According to r2SCAN, RbBS2 [R-3c] has a volume of 27.6 Å³ per atom. Experimentally, RbBS2 (R-3c) has a volume of 26.48 Å³/atom (diffraction).
At the r2SCAN level, magnesium zirconium oxide (MgZr3O) [Cmcm] shows a bulk modulus of 109 GPa.
At the r2SCAN+rVV10 level, calcium ruthenium germanide (Ca2RuGe2) [C2/m] shows a width of the hyperbolic range of photon energy of 0.00 eV, a chroma C* of 3, a lightness L* of 71, a redness a* of 2, a yellowness b* of -2 and a least plasma energy over polarisations of 1.97 eV.
At the r2SCAN+rVV10 level, a (1 1 2)-oriented surface of Zr3SiO8 [I-42m] shows a surface energy of 1.77 J/m².
According to HSE06, ilmenite-type ZnSnO3 [R-3] has a calculated band gap of 3.14 eV. In the lab, it shows a band gap of 3.7 eV (powder, optical absorption).
According to r2SCAN, Ni20Al3B6 [Fm-3m] has a volume of 9.6 Å³ per atom.
According to HSE06, SiS [Cmc21] has a calculated band gap of 0.78 eV.
At the AMSET (on r2SCAN's bands) level, gamma-Mg2GeO4 shows a mobility of electrons in the photodiode of 242.4 cm²/(V s) and a mobility of holes in the photodiode of 11.0 cm²/(V s).